When PtFe2Ru (space group P4/mmm) is calculated with GGA-PBEsol (remark: not the ground state), the magnetic moment is 1.43 μB/atom. When ordered In0.5Ga0.25Al0.25N (space group Fmm2) is calculated with GGA-PBE, the calculated minimum direct band gap is 0.731 eV. When an atomically thin sheet of MnI2 (uniaxial strain of +2% parallel to the shortest primitive vector, no Poisson relaxation) is calculated with GGA-PBE, the magnetic moment is 0.00 μB/atom. When ordered Mg0.5Cd0.5S (space group I-42d) is calculated with SevenNet-l3i5+D3(BJ) (machine-learned potential), the formation energy per atom is -1.09 eV/atom. We ran PBEsol0 on Ga2Sc2YN5 (space group Imm2) and found that its calculated minimum direct band gap is 2.718 eV. We ran PET-OMat-S (machine-learned potential) on LaSmSb2Te2 (space group P4mm) (biaxially strained by +1.5% in the (100) plane) and found that its atomic volume is 31.0 A^3/atom. When clinopyroxene MgGeO3 (1.5 GPa) is calculated with rigid-ion Morse (force field), the atomic volume is 11.2 A^3/atom. In the lab, MgGeO3 (C2/c) at ambient pressure shows a volume of 10.88 Å³/atom (293 K, diffraction). We ran GGA-PBEsol on Ti2ScAuO6 (space group Pmm2) and found that its m_e* is 0.86 m_0. We ran GGA-PBEsol on Mg2AsI (space group R3m) (-3% [11-20] uniaxial strain) (remark: without LO-TO splitting) and found that its highest-frequency Γ mode without LO–TO splitting is 346 1/cm. We ran GGA-PBEsol on Bi2O3 (space group P-421c) and found that its atomic volume is 16.8 A^3/atom. In the lab, it shows a volume of 16.88 Å³/atom (diffraction). We ran AM05 on La4InSnSi4 (space group P4/m) (remark: doubtful: it includes the strain energy of another functional's geometry) and found that its formation energy per atom is -0.72 eV/atom. We ran SCAN on baddeleyite-type TiO2 (space group P21/c) (+4.5% shear strain between [001] and [010]) and found that its calculated energy gap is 2.71 eV. Measurements on unstrained TiO2 (phase not stated) find a band gap of 3.2 eV (bulk).